Computed values

With DFT (r2SCAN), we obtain for Sr2Ca2P2O [I4/mmm, #139] a static ε_r of 19.5. Calculations on tetragonal Y2Ge2O7 with DFT (r2SCAN) yield a static ε_r of 10.8. With PBEsol+U, we obtain for ScSnMoO6 [P42nm, #102] a static ε_r of 33.1. With r²SCAN+U and HSE06, we obtain for Fe2(SeO3)3 [P63/m, #176] a static ε_r of 9.8. Calculations on RbSc5Te8 [C2/m, #12] with r²SCAN and r²SCAN+rVV10 yield a static ε_r of 19.2. With DFT (r2SCAN), we obtain for Cu3P11 [Cm, #8] a static ε_r of 12.8. When SrSiO3 (C2/c) is measured, the static permittivity is 7 (approximate value). With DFT (r2SCAN), we obtain for δ′-SrSiO3 a static ε_r of 9.0. Calculations on V2O3(OH)2 [C2/m, #12] with r²SCAN+U+rVV10 and HSE06 yield a static ε_r of 36.0. Calculations on Be3Mn4Si3O12S [P-43n] with r²SCAN+U and HSE06 yield a static ε_r of 6.6. With DFT (r2SCAN), we obtain for NaMg2(SeO3)2(OH) [Pnma, #62] a static ε_r of 5.9. With r²SCAN+U and HSE06, we obtain for Ni2ScAsO6 [R3, #146] a static ε_r of 12.8. Calculations on Sr4PtO6 [R-3c] with DFT (r2SCAN) yield a static ε_r of 14.0. Calculations on Sr2AuSb [Fm-3m, #225] with r²SCAN and r²SCAN+rVV10 yield a static ε_r of 29.1. With r²SCAN and HSE06, we obtain for Sr4GaRuO8 [Cmmm, #65] a static ε_r of 19.9. With r²SCAN and HSE06, we obtain for CuZnPdO4 [Imma, #74] a static ε_r of 10.1. With r²SCAN and r²SCAN+rVV10, we obtain for K3AsS3 [P213] a static ε_r of 7.8. Calculations on MnHfSb2O8 [Cmmm, #65] with r²SCAN+U and HSE06 yield a static ε_r of 13.6. Calculations on C16H14K2N6O5 [C2, #5] with r²SCAN and r²SCAN+rVV10 yield a static ε_r of 3.8. With DFT (r2SCAN), we obtain for Nb2TeO8 [C2/m] a static ε_r of 13.3. Calculations on NaBa3TaO6 [R-3c, #167] with DFT (r2SCAN) yield a static ε_r of 19.9. Calculations on Ba2Mn2OSe2F2 [I4/mmm] with r²SCAN and HSE06 yield a static ε_r of 18.1. Calculations on Na5Zr2F13 [C2/m, #12] with DFT (r2SCAN) yield a static ε_r of 6.6. Calculations on Cs3Ta(O2)4 [I-42m] with DFT (r2SCAN) yield a static ε_r of 8.0. Calculations on K2InCl5·H2O [Pnma, #62] with DFT (r2SCAN) (remark: has imaginary modes) yield a static ε_r of 7.4. Calculations on ZnMnCr4Se8 [F-43m, #216] with r²SCAN and HSE06 yield a static ε_r of 11.0. Experimentally, CaSi2B2O8 (Pnma) has a static permittivity of 6.74 (by parallel-plate capacitance, on a single crystal). Calculations on CaSi2B2O8 [Pnma, #62] with DFT (r2SCAN) yield a static ε_r of 7.0. With DFT (r2SCAN), we obtain for Ga2(SeO4)3 [R-3] a static ε_r of 7.4. With DFT (r2SCAN), we obtain for ScNbCo2Sb2 [Pmn21, #31] a static ε_r of 27.4. Calculations on Ag2MgSiS4 [I-42m, #121] with DFT (r2SCAN) yield a static ε_r of 7.7. Measurements on SiO2 (amorphous) find a static permittivity of 3.9 (298 K). Calculations on moganite (SiO2) [C2/c] with DFT (r2SCAN) yield a static ε_r of 4.4. With DFT (r2SCAN), we obtain for Pb3TiO5 [P21, #4] a static ε_r of 18.9. Calculations on Mg3InGaO6 [R3m, #160] with DFT (r2SCAN) yield a static ε_r of 8.4.